## tetragonal Cu<sub>4</sub>LaY<sub>5</sub> (P4/mmm)
DFT-r2SCAN results
mean atomic volume: 23.7 Å^3/atom

## Tl3PbBr5 (P41)
r2SCAN+rVV10 results
mean atomic volume: 32.2 Å^3/atom
experiment: volume 34.10 Å³/atom (diffraction)

## orthorhombic Ba<sub>2</sub>BiSbSn (Pmmn)
r2SCAN+rVV10 results
mean atomic volume: 36.7 Å^3/atom

## Sc10Ge3As3 (P-62m)
DFT-r2SCAN results
mean atomic volume: 19.7 Å^3/atom

## Sc6Ge2SiSe3 (C2/m)
DFT-r2SCAN results
mean atomic volume: 20.8 Å^3/atom

## La6RhTe2 (P-62m)
r2SCAN+rVV10 results
mean atomic volume: 30.3 Å^3/atom

## monoclinic Cu<sub>6</sub>PdZn<sub>2</sub> (C2/m)
DFT-r2SCAN results
mean atomic volume: 12.3 Å^3/atom

## monoclinic Ag<sub>5</sub>Ba<sub>12</sub>Rh<sub>2</sub> (C2/m)
DFT-r2SCAN results
mean atomic volume: 44.4 Å^3/atom

## monoclinic La<sub>2</sub>PmRb<sub>3</sub>Se<sub>6</sub> (C2/m)
r2SCAN+rVV10 results
mean atomic volume: 33.0 Å^3/atom

## monoclinic MnNi<sub>2</sub>Te<sub>6</sub> (C2/m)
r2SCAN+rVV10 results
mean atomic volume: 24.8 Å^3/atom

## orthorhombic Sn<sub>2</sub>Y<sub>3</sub>Zn<sub>3</sub> (Cmcm)
DFT-r2SCAN results
mean atomic volume: 22.8 Å^3/atom

## Mn2CoIn (Imm2)
DFT-r2SCAN results
mean atomic volume: 15.1 Å^3/atom

## monoclinic Cu<sub>3</sub>Ni<sub>2</sub>Pd<sub>4</sub> (C2/m)
DFT-r2SCAN results
mean atomic volume: 13.0 Å^3/atom

## cubic AlNi<sub>4</sub>Zr (F-43m)
DFT-r2SCAN results
mean atomic volume: 12.7 Å^3/atom

## trigonal Al<sub>2</sub>O<sub>8</sub>Sr<sub>3</sub>Ti (P-3m1)
DFT-r2SCAN results
mean atomic volume: 13.0 Å^3/atom

## triclinic Ag<sub>6</sub>AlGa<sub>2</sub> (P-1)
DFT-r2SCAN results
mean atomic volume: 16.8 Å^3/atom